Simulation summary

## ThTa₂O₄N₂ (C2/m)
HSE results
calculated lowest direct bandgap: 4.07 eV

## BaBiO₂I (Cmcm)
r²SCAN results
calculated lowest direct bandgap: 3.62 eV

## Na₄Mg₃Sb₂O₁₀ (C2/m)
r²SCAN results
calculated lowest direct bandgap: 3.72 eV

## Tl8Si3Te3Se7 (P-1)
r2SCAN+rVV10 results
calculated lowest direct bandgap: 1.60 eV

## TlAlF₆ (R3̄)
HSE results
calculated lowest direct bandgap: 5.61 eV

## SrMg₂H₆ (P4/mmm)
HSE results
calculated lowest direct bandgap: 3.78 eV

## Cs3RbH4 (Im-3m)
HSE results
calculated lowest direct bandgap: 3.09 eV

## NaTl2YCl6 (I4/m)
HSE results
calculated lowest direct bandgap: 5.18 eV

## LiGaO2 (Pna21)
HSE results
calculated lowest direct bandgap: 5.12 eV
measured: band gap = 5.2 eV

## CsBaBiF₆ (P2₁/m)
r²SCAN results
calculated lowest direct bandgap: 5.38 eV

## Li₂GeF₆ (P4₂/mnm)
HSE results
calculated lowest direct bandgap: 8.81 eV

## LiBe₄AlN₄ (P2/m)
HSE results
calculated lowest direct bandgap: 6.07 eV

## LiGdO₂ (Pnma)
r²SCAN results
calculated lowest direct bandgap: 4.71 eV

## BaSrTi₂O₆ (I4mm)
HSE results
calculated lowest direct bandgap: 3.35 eV
measured: BaSrTi2O6 (alloy, Pm-3m): smallest direct gap = 3.96 eV (film, optical transmittance)

## MgSc₂Te₄ (Fd3̄m)
HSE results
calculated lowest direct bandgap: 1.13 eV

## MgAl6C3O4 (R3)
r²SCAN results
calculated lowest direct bandgap: 2.62 eV

## CdZnGeO₄ (I2₁2₁2₁)
r²SCAN results
calculated lowest direct bandgap: 2.15 eV

## rhombohedral Ba₂BiSbO₆
r²SCAN results
calculated lowest direct bandgap: 3.32 eV

## ScGeO₂N (P6₃/mmc)
HSE results
calculated lowest direct bandgap: 3.41 eV
density: 5.05 g/cm^3
decomposition energy (negative if stable): 100 meV per atom

## Ba₂PtH₆ (I4/mmm)
HSE results
calculated lowest direct bandgap: 2.10 eV

## BiZrF₇ (P2₁)
r²SCAN results
calculated lowest direct bandgap: 5.99 eV

## WMo2O9 (P21/m)
HSE results
calculated lowest direct bandgap: 3.39 eV

## KPmF₄ (P4/mmm)
HSE results
remark: 4f levels left out
calculated lowest direct bandgap: 9.31 eV

## Na4WO5 (P-1)
r²SCAN results
calculated lowest direct bandgap: 3.94 eV